First-principles data

Within SCAN, helvine (Be3Mn4Si3O12S) is found to have a formation energy of -2.60 eV per atom. mullite-type Bi2Ga4O9 was studied in MS2, where its formation energy equals -1.67 eV per atom. CrB-type YSi was studied in HSE06+D3, where its formation energy equals -1.03 eV per atom. In experiments on it, the formation enthalpy is -0.698 eV/atom (298 K). CsMnBr3 (P63/mmc) was studied in SCAN, where its formation energy equals -1.57 eV per atom. Within r²SCAN+D4, Th7Rh3 (P63mc) is found to have a formation energy of -0.59 eV per atom. In the lab, it shows a formation enthalpy of -757.3 kJ/mol (hexagonal, 298 K). Fe2P (P-62m) was studied in r²SCAN0, where its formation energy equals -0.25 eV per atom. Measurements on Fe2P (P-62m) find a formation enthalpy of -39 kcal/mol (298 K). Co2FeSi (Fm-3m) was studied in DFT (LDA), where its formation energy equals -0.34 eV per atom. In the lab, it shows a formation enthalpy of -154 kJ/mol (powder, 298 K, high-temperature direct synthesis calorimetry). YNiSi3 (Cmmm) was studied in r²SCAN+D4, where its formation energy equals -0.73 eV per atom. Within optB88-vdW, orthorhombic SiS2 is found to have a formation energy of -0.66 eV per atom. As measured, it has a formation enthalpy of -250 kJ/mol (298 K, thermochemical tables). Within DFT (r2SCAN), Sn2P2Se6 (P21/c) (remark: it relaxed far from the starting structure) is found to have a formation energy of -0.29 eV per atom. Within PET-OMat (a learned potential that was trained on PBE), at its own relaxed structure and not DFT's, AuSe (C2/m) is found to have a formation energy of -0.13 eV per atom. Experiment gives it a formation enthalpy of -8.361 kJ/mol, or -0.04333 eV/atom (powder, 298.15 K, EMF of solid-state galvanic cells). Within r²SCAN0, Nd2Zr2O7 (Fd-3m) is found to have a formation energy of -3.84 eV per atom. As measured, Nd2Zr2O7 (Fd-3m) has a formation enthalpy of -967.24 kcal/mol (298 K). Rh2O3 (R-3c) was studied in hybrid DFT (HSE06), where its formation energy equals -0.87 eV per atom. Experiment gives Rh2O3 (phase not stated) a formation enthalpy of -382.39 kJ/mol (298 K). Within vdW-DF2, Mn2ZnAs2 (P-3m1) (remark: it relaxed far from the starting structure) is found to have a formation energy of 0.05 eV per atom. Within DFT (r2SCAN), La2O2(SO4) (C2/c) is found to have a formation energy of -2.96 eV per atom. Rb2CuVS4 (Fddd) was studied in BLYP, where its formation energy equals -1.14 eV per atom.